Calculated properties

PBEsol gives Cd3MgSe3Te [P3m1] an electron band mass of 0.08 m_e.
PBEsol gives ScInN2 [P4/mmm] (remark: doubtful) a relative permittivity εr (electronic contribution, averaged over directions) of 10.99.
PET-OMat-S (machine-learned potential) predicts that rutile TiO2 [P42/mnm] (-3% biaxial strain parallel to (001)) has a volume of 10 Å³ per atom. Experiment gives unstrained TiO2 (P42/mnm) a volume of 10.38 Å³/atom (diffraction).
Stillinger-Weber (force field) gives Cd3ZnS4 [P-43m] (on the lattice of Cd3ZnSe4) an arithmetic mean of the Voigt and Reuss shear moduli of 36.20 GPa, a Young's modulus E in the Hill approximation of 86.84 GPa, a C11 of 87.60 GPa, a C12 of 28.44 GPa, a C44 of 41.44 GPa and an isotropic Poisson ratio (VRH) of 0.200.
AM05 predicts that NbP [P63/mmc] (wurtzite starting geometry) has a heat of formation of -0.6 eV per atom.
vdW-DF-cx gives CaGa2Si2O8 [P-3c1] a hole conductivity effective mass (directional harmonic mean) of 2.734 m_e.
PBEsol gives Zr7N4O8 [P-1] a heat of formation of -2.9 eV per atom.
r²SCAN0 predicts that InAlAsBi [Pmm2] (-2% biaxial strain parallel to (100)) has a theoretical band gap of 1.1 eV.